## MgBe2ZnS4 (P-42m)
SevenNet-0 (machine-learned potential) results
average volume per atom: 18 Å^3/atom

## B2 PdAl (Pm-3m)
LDA results
average volume per atom: 14 Å^3/atom

## wolframite-type ScNbO4 (P2/c), -1% uniaxial strain along [001]
r²SCAN results
average volume per atom: 12 Å^3/atom

## C15 NbCr2 (Fd-3m)
HSE06 results
average volume per atom: 14 Å^3/atom
experiment: volume = 14.13 Å³/atom (diffraction)

## Mg2AuN (R-3m)
WC results
average volume per atom: 15 Å^3/atom

## MgSe2 (R-3m), +3.6% (0001) biaxial strain
AM05 results
average volume per atom: 26 Å^3/atom

## Cu2InAlS4 (I-4)
HSE06 results
average volume per atom: 20 Å^3/atom

## Al4As3Sb (Pmm2), at 4.5 GPa
PET-OMAD-S+D3(BJ) (machine-learned potential) results
average volume per atom: 22 Å^3/atom

## PNO (Cc), +1.5% (001) biaxial strain
PBEsol results
average volume per atom: 13 Å^3/atom

## YAl2GaN4 (Pmm2)
r²SCAN results
average volume per atom: 12 Å^3/atom

## ZrPd2O6 (P-31m), +1% [1-100] uniaxial strain
SevenNet-l3i5 (machine-learned potential) results
average volume per atom: 12 Å^3/atom

## AsVO4 (I41/amd)
PET-OMAD-S (machine-learned potential) results
average volume per atom: 12 Å^3/atom

## La2Ru2Zn (Immm)
r²SCAN results
average volume per atom: 21 Å^3/atom

## Au6CdAg (Cmmm)
HSE06 results
average volume per atom: 18 Å^3/atom

## Rh2CuInB (P4/mmm)
MACE-MPA-0 (machine-learned potential) results
average volume per atom: 14 Å^3/atom

## antiperovskite Sr3PbO (Pm-3m)
PET-OMAD-S (machine-learned potential) results
average volume per atom: 27 Å^3/atom
experiment: volume = 27.32 Å³/atom (diffraction)